{"compound": "δ′-NbN", "space_group": "P63/mmc", "method": "LDA", "theoretical bandgap energy [eV]": 0.00, "experiment": "NbN (δ, cubic, Fm-3m): band gap = 0 eV (a metal, no gap)"}
{"compound": "face-centered cubic Pd", "method": "r2SCAN", "electron-phonon coupling constant λ": 0.393, "electronic mean free path at T = 300 K [nm]": 7.833}
{"compound": "rock-salt PbSe", "space_group": "Fm-3m", "method": "PBEsol", "remark": "doubtful", "maximum zone-centre phonon frequency ω_max of the modelled cell [cm⁻¹]": 91.70}
{"compound": "antifluorite Li₂O", "method": "PET-OMat-S (machine-learned potential)", "average volume per atom [Å³ per atom]": 8.2, "experiment": "volume = 8.22 Å³/atom (diffraction)"}
{"compound": "Al₃PAsSb", "space_group": "#44", "method": "PBEsol+D3(BJ)", "direction-averaged hole mass mh (harmonic mean) [m₀]": 0.240}
{"compound": "Al4PAs3", "space_group": "R3m", "method": "PET-OMat-S (machine-learned potential)", "remark": "without LO-TO splitting", "highest-frequency Γ mode without LO–TO splitting [cm⁻¹]": 427}
{"compound": "TiNbC", "space_group": "P3m1", "method": "PBEsol", "min. optical phonon freq. at Γ (imag. as negative) [cm⁻¹]": 189.8}
{"compound": "InAl₂As₃", "space_group": "#44", "method": "HSE06@PBE", "theoretical direct band gap [eV]": 1.813}
{"compound": "omega-phase Ti", "method": "MEAM (force field)", "remark": "without LO-TO splitting", "highest-frequency Γ mode without LO–TO splitting [cm⁻¹]": 253}
{"compound": "LiZnPS₄", "space_group": "#82", "method": "PBE0", "theoretical direct band gap [eV]": 5.021}
{"compound": "antifluorite Na2Se", "space_group": "Fm-3m", "system": "at 3 GPa", "method": "PBEsol", "remark": "doubtful", "direction-averaged hole mass mh (harmonic mean) [m₀]": 0.726}
{"compound": "CsNaS", "space_group": "P4/nmm", "system": "at 1.5 GPa", "method": "HSE06@PBE", "theoretical bandgap energy [eV]": 3.66}
{"compound": "rock-salt CsCl", "space_group": "Fm-3m", "method": "PBEsol", "average volume per atom [Å³ per atom]": 41.1, "experiment": "volume = 43.24 Å³/atom (diffraction)"}
{"compound": "half-Heusler LiAlSi", "method": "PBEsol", "min. optical phonon freq. at Γ (imag. as negative) [cm⁻¹]": 348.7}
{"compound": "RhCu", "space_group": "#59", "method": "WC", "near-Fermi-level density of states (DOS, window half-width ≈ 0.2 eV) [states/eV per atom]": 1.317, "mean magnitude of the group velocity on the Fermi surface [10⁵ m/s]": 2.413}
{"compound": "VB₂", "space_group": "#166", "system": "with the lattice vectors of MoB₂", "method": "HSE06", "theoretical bandgap energy [eV]": 0.00, "experiment": "unstrained VB2 (P6/mmm): band gap = 0 eV (a metal, no gap)"}
{"compound": "half-Heusler TiIrSb", "space_group": "F-43m", "method": "PBEsol", "average volume per atom [Å³ per atom]": 19.0}
{"compound": "ZnTe", "space_group": "F-43m", "method": "GLLB-SC", "effective mass of electrons [m₀]": 0.10, "experiment": "electron mass = 0.13 m_e"}
{"compound": "CaMg₂Bi₂", "space_group": "#164", "method": "PBEsol", "elastic modulus C13 [GPa]": 21.38, "elastic modulus C33 [GPa]": 62.48, "elastic modulus C44 [GPa]": 26.12, "isotropic Poisson ratio (VRH)": 0.240, "longitudinal acoustic velocity (polycrystalline average) [km s⁻¹]": 3.509, "speed of sound (shear waves, polycrystal) [km s⁻¹]": 2.052}
{"compound": "AuCu3-type ScGa₃", "method": "PBEsol", "B0 [GPa]": 83}
{"compound": "W₂IrPt", "space_group": "#25", "method": "PET-OMAD-S (machine-learned potential)", "formation energy [eV atom⁻¹]": -0.28}
{"compound": "ordered Sn₀.₅Ge₀.₅", "space_group": "#216", "method": "WC", "near-Fermi-level density of states (DOS, window half-width ≈ 0.4 eV) [states/eV per atom]": 0.061}
{"compound": "B3P2Sb", "space_group": "I-4m2", "method": "PBE", "remark": "doubtful", "effective mass of electrons [m₀]": 0.34}
{"compound": "3R-CaSi₂", "system": "under uniaxial strain of -1.2% in the [112̄0] direction", "method": "PBEsol", "resistivity ρ at 300 K [uOhm cm]": 33.9, "experiment": "unstrained CaSi2 (3-layer polytype, R-3m): resistivity = 33.2 μΩ cm (polycrystal, 273 K)"}